Cd2HfO4 [C2/m], +2.25% biaxial strain in the (001) plane by HSE06+BSE -> n(589 nm) with excitonic effects 2.210
LiPbSb [P4/nmm] by DFT-PBEsol (remark: doubtful: the k-points may have missed a band edge, or a crossing of bands) -> calculated bandgap energy 0.20 eV
ZrVCr₄ [F-43m] by DFT-HSE06 -> B0 233 GPa
Hg₃S₂Se [R3m] by PET-OMat-S (machine-learned potential) (remark: without LO-TO splitting) -> highest Γ-point phonon frequency 257 1/cm
NaPt2S3 [R-3m] by DFT-PBEsol -> C13 20.32 GPa, C33 39.43 GPa, C44 7.03 GPa, VRH Poisson's ratio 0.314, polycrystalline longitudinal sound velocity 3.000 km/s, transverse elastic wave velocity in the polycrystal 1.563 km/s
delafossite LaCuO₂ [R-3m], -1.2% equibiaxial strain in (0001) by DFT-HSE06 -> V/N 17.8 Å³ per atom [observed: unstrained LaCuO2 (R-3m): volume 18.10 Å³/atom (diffraction)]
CsCl-type LiPd [Pm-3m], +3% biaxial strain in the (111) plane, other dimensions held by DFT (LDA) -> density of states within about 0.2 eV of the Fermi energy 0.352 states/eV per atom, avg. Fermi velocity vF 7.637 10⁵ m/s, ΔE vs. the undeformed cell 13.78 meV atom⁻¹, mean biaxial stress (tension positive) 5.977 GPa
Ag₂SnSeTe₂ [Cmc2₁] by PET-MAD-S 1.6 (machine-learned potential) -> B0 42 GPa